Simulation summary

Task: estimate the HSE12 result for Ti4Ge2AlPb (space group P2/m).
Answer: DOS near EF (about ±0.4 eV) 0.373 states/eV per atom

Q: What does BEEF-vdW give for Be2ZnSe3(010) (space group Cc) (film thickness 11.3 Å) (remark: doubtful: it includes the strain energy of another functional's geometry)?
A: The surface energy γ is 0.47 J/m2.

Task: estimate the DFT (LDA) result for V2MoRu3(110) (space group P4/mmm) (film thickness 8.2 Å).
Answer: DOS near EF (about ±0.2 eV) 1.072 states/eV per atom

Task: estimate the DFT (LDA) result for Ca4Zn4As3PH4 (space group Cm) (remark: doubtful: it includes the strain energy of another functional's geometry).
Answer: ΔE_mix vs. P63mc CaZnPH and P63mc CaZnAsH 1.770 meV/atom

Q: What does DFT (r2SCAN) give for a Br-for-Te substitution (6-fold site) in AgTeO3 (space group P21/m) (1-in-8 replacement)?
A: The a-axis length is 5.501 angstrom, the unit-cell parameter b is 7.505 angstrom, the cell length c is 7.002 angstrom, the average nearest-neighbor distance at the 6-coordinate dopant site is 2.094 angstrom and the ΔV/V (per-atom volumes) is 1.339 %.

Task: estimate the evGW0@r²SCAN result for a Br-for-Cl substitution in RbRuCl6 (space group R-3m) (1-in-24 replacement).
Answer: calculated widest band gap in the vicinity of the Fermi level 2.934 eV and calculated HOMO-LUMO energy gap ΔEHL 2.934 eV

Task: estimate the DFT (r2SCAN) result for BaPt4In6 (space group P-6m2).
Answer: DOS near EF (about ±0.4 eV) 0.336 states/eV per atom

Task: estimate the DFT-PBEsol result for HfPt3Pd4(010) (space group Immm) (film thickness 9.9 Å).
Answer: DOS near EF (about ±0.2 eV) 0.860 states/eV per atom

Q: What does BLYP give for orthorhombic RuB2?
A: The calculated Eg is 0.00 eV.
In the lab, it shows a band gap of 0 eV (a metal, no gap).

Q: What does PBEsol+DMFT give for a Pb-for-Ge substitution (site 3 of 3) in K2Cu3Ge5O14 (space group P-1) (1-in-5 replacement)?
A: The largest screened d-shell local moment in the paramagnetic phase is 0.900 μ_B and the maximum instantaneous local moment of a d shell is 0.959 μ_B.

Q: What does rev-vdW-DF2 give for Ni2AgSi(110) (space group P4/mmm) (film thickness 9.7 Å)?
A: The workfunction is 4.85 eV.

Q: What does DFT-PBEsol give for Au3ZnSn3 (space group R-3)?
A: The DOS near EF (about ±0.4 eV) is 0.393 states/eV per atom.